DFT results

Compound & Space group & Theory & Computed electronic energy gap E$_{g}$ in the G0W0 approximation [eV] & experiment \\
\hline
barium aluminum tin hydride BaAlSnH & P3m1 & derived from G0W0@r2SCAN & 1.19 & - \\
GaTiO3I & R-3 & derived from G0W0@r2SCAN & 3.82 & - \\
NbO$_{5}$P & Imm2 & derived from G0W0@r2SCAN & 5.39 & - \\
barium indium oxide Ba$_{3}$In$_{2}$O$_{6}$ & I4/mmm & derived from G0W0@r2SCAN & 2.43 & band gap 2.8 eV (tetragonal, powder) \\